## GaLaOSe2 (Pbcm)
r2SCAN+D3(BJ)-ATM results
ΔHf: -2.06 eV atom⁻¹

## GaInNAs (Pm)
r2SCAN meta-GGA results
DOS near EF (about ±0.2 eV): 0.142 states/eV per atom

## elemental tin (C2/m)
PET-OMAD-S (machine-learned potential) results
mean atomic volume: 36.3 Å³ per atom
experimental value: Sn (I41/amd): volume = 27.06 Å³/atom (298 K, diffraction)

## In5Pd2Sr (C2/m), at the lattice parameters of SrCu2In5
DFT (PBEsol) results
computed electronic band gap: 0.00 eV

## TiRh2Sn (I4/mmm)
r2SCAN meta-GGA results
DOS near EF (about ±0.2 eV): 0.503 states/eV per atom
mean Fermi speed: 2.482 10⁵ m/s
Hill shear modulus: 79.17 GPa
Young's modulus (Voigt–Reuss–Hill average): 210.1 GPa
c11: 265.9 GPa
c12: 169.0 GPa

## LaRu2Ge2 (I4/mmm)
PET-OMAD-S (machine-learned potential) results
remark: without LO-TO splitting
highest optical phonon frequency at Γ: 276 cm⁻¹

## La2In2TeSe3 (Pm)
r2SCAN meta-GGA results
computed direct band gap: 0.744 eV

## Fe2As2O7 (C2/m)
WC results
DOS near EF (about ±0.4 eV): 0.479 states/eV per atom
electron spin polarization in an energy window around EF: -96.46 %
largest local magnetic moment (spin contribution): 3.551 Bohr magnetons

## ScK3Cl6 (R-3), uniaxially strained by +2.4% along [0001], zero transverse strain
DFT (PBEsol) results
remark: without LO-TO splitting
highest optical phonon frequency at Γ: 280 cm⁻¹

## Pb3S2I2 (C2/m)
r2SCAN+SOC results
mean atomic volume: 35.8 Å³ per atom

## GaZn2LiO4 (I-42m)
WC results
remark: doubtful: it includes the strain energy of another functional's geometry
ΔHf: -1.82 eV atom⁻¹

## WNb3Ta2 (Cmmm)
PET-OMAD-S (machine-learned potential) results
bulk modulus B0: 173 GPa